With rev-vdW-DF2, we obtain for trigonal WTaSTe<sub>3</sub> (P3m1) a mean density of states in a window of roughly ±0.2 eV centred on E<sub>F</sub> of 0.741 states/eV per atom. Calculations on monoclinic TaMnPb<sub>2</sub>Si<sub>2</sub> (C2/m) with PBEsol yield a net magnetic moment μ of 0.54 μ_B/atom. Calculations on PdCoGeSi (Pm) with PBEsol yield a formation energy of -0.52 eV/atom. As measured, HfRh3 (Pm-3m) has a volume of 14.96 Å³/atom (diffraction). With r2SCAN, we obtain for L12 HfRh<sub>3</sub> a volume of 15.0 Å³ per atom.